[GGA-PBEsol] tetragonal Al2BAs3 (space group I-4m2), at a pressure of 8 GPa: calculated electronic band gap = 0.5 eV
[LDA] monoclinic W2Mo2Te5Se3 (space group Pm) (remark: doubtful: it includes the strain energy of another functional's geometry): formation enthalpy = -0.3 eV per atom
[GGA-PBEsol] orthorhombic CaSnSSe (space group Pmm2) (remark: without LO-TO splitting): ω_max(Γ) = 201 cm⁻¹
[r2SCAN+D4] monoclinic In2Te2BrI (space group Cm): formation enthalpy = -0.7 eV per atom
[GGA-PBEsol] rhombohedral GaAl4AsSb4 (space group R3m), under biaxial strain of +1.5% in the (0001) plane: atomic volume = 28 Å³/atom
[GGA-PBEsol] rhombohedral KYIn2I6 (space group R3): atomic volume = 44 Å³/atom
[PET-OMat-S (machine-learned potential)] rhombohedral Pb3MgZnTe5 (space group R3m): softest optical mode frequency at q = 0 (negative if unstable) = 17.15 cm⁻¹
[GGA-PBEsol] trigonal CaYCu2Ge2 (space group P-3m1): softest optical mode frequency at q = 0 (negative if unstable) = 31.61 cm⁻¹
[r²SCAN] rhombohedral Sb6GaP3As4 (space group R3m), lattice fixed to that of In6GaP3As4: softest optical mode frequency at q = 0 (negative if unstable) = -42.17 cm⁻¹
[r²SCAN] tetragonal silver lanthanum molybdate (space group I-4), under biaxial strain of -1.5% in the (001) plane (remark: without LO-TO splitting): ω_max(Γ) = 894 cm⁻¹
[GGA-PBEsol] rhombohedral CaPdH6 (space group R-3m): static ε_r = 17
[LDA] TiNi4Cu (space group F-43m): atomic volume = 11 Å³/atom
[PET-OMAD-S (machine-learned potential)] LiInCu4 (space group F-43m) (remark: without LO-TO splitting): ω_max(Γ) = 318 cm⁻¹
[HSE] MgCdS2 (space group R3m): calculated E_g (direct) = 2.795 eV
[HSE] WMo2C3 (space group Cm): atomic volume = 10 Å³/atom
[HSE] hexagonal Zn3Ru (space group P63/mmc): atomic volume = 14 Å³/atom [measured: Zn3Ru (I4/mmm): volume 13.80 Å³/atom (293 K, diffraction)]
[mBEEF] tetragonal Ta5Fe (space group P4/mmm), under biaxial strain of -2.4% in the (100) plane: density of states N(E) averaged over approximately E_F ± 0.2 eV = 0.912 states/eV per atom, spin polarization near E_F = 8.02 %, maximum site-projected spin moment = 1.577 μ_B
[r²SCAN] scheelite-type strontium molybdate: static ε_r = 9 [measured: static permittivity 9.49 (ceramic, microwave frequency)]
[r2SCAN+D3(BJ)] monoclinic Bi3AsS3Te3 (space group Pm): density = 6.751 g/cm^3, mean NN distance = 2.818 Å, a = 7.126 Å, cell parameter along the b axis = 4.085 Å, c lattice constant = 10.29 Å, interaxial angle β in the conventional cell = 104.3 degrees
[r²SCAN] tetragonal KNaS (space group P4/nmm): atomic volume = 26 Å³/atom
[r2SCAN+D3(BJ)] monoclinic ordered Zr0.5Ti0.5Te2 (space group P2/m), strained +3.6% in shear between [010] and [100] (remark: without LO-TO splitting): ω_max(Γ) = 250 cm⁻¹
[MACE-MPA-0 (machine-learned potential)] wurtzite MgSe (space group P63mc): atomic volume = 27 Å³/atom
[GGA-PBEsol] tetragonal BaMg2AgGe (space group I4mm): atomic volume = 25 Å³/atom
[MN15] cubic Ba2ZnSeO6 (space group Fm-3m): calculated E_g (direct) = 4.074 eV